Simulation summary

Calculations on Hg2SeTe (space group R3m) (on the lattice of Cd2SeTe) with PET-OMat-S (machine-learned potential) yield a lowest optical phonon at the zone centre (negative if imaginary) of 19.52 cm⁻¹. Calculations on Sr2HfTiO6 (space group Pmm2) (+2.25% uniaxial strain along [100], other dimensions held) with PBEsol yield a mean electron mass of 1.45 m_e. With PBE, we obtain for Al4P2AsSb (space group Pmm2) (at 3 GPa) a volume of 23 Å³/atom. With PBEsol, we obtain for shandite-type Pd3Pb2S2 (+1% uniaxial strain along [11-20]) an energy relative to the unstrained cell of 0.256 meV/atom and a uniaxial stress, positive in tension of 0.457 GPa. Calculations on a 2D sheet of In2SeS with PBE (remark: doubtful) yield an ionization energy of 6.3 eV. Calculations on WMoO4 (space group Cmmm) with rSCAN yield a density of states at the Fermi level of 0.298 states/eV per atom. With PBE, we obtain for KNaFe4As4 (space group Cmmm) (spins alternating (001) planes) a net moment of 0.2 μB/atom. Calculations on Mo2SSe3 (space group P3m1) (+1.5% shear strain between [1-100] and [11-20]) with r2SCAN yield a calculated smallest direct gap of 1.288 eV. With LAK, we obtain for Ti2P4Te (space group P-6m2) (on the lattice of Ti2P4Se) a density of states within about 0.2 eV of the Fermi level of 0.419 states/eV per atom. Calculations on Ge4S2SeTe (space group Pm) (+2% biaxial strain in the (001) plane, other dimensions held) with LDA yield a hole mass (harmonic mean over directions) of 0.370 m_e and a mean in-plane stress, positive in tension of 2.007 GPa. Calculations on 2H-copper gallium oxide (space group P6_3/mmc) (+1% biaxial strain in the (11-20) plane, other dimensions held) with WC yield a calculated smallest direct gap of 1.680 eV. Measurements on unstrained CuGaO2 (Pna21) find a band gap of 1.47 eV (powder, diffuse reflectance absorption edge). Calculations on Y2MnCoPb2 (space group P-4m2) with PBEsol yield a density of 8.809 g/cm³, a mean distance to the nearest neighbour of 2.818 Å, a lattice constant a of 4.398 Å, a lattice constant c of 6.882 Å and a mean distance from the Y site to its 10 nearest neighbours of 3.134 Å.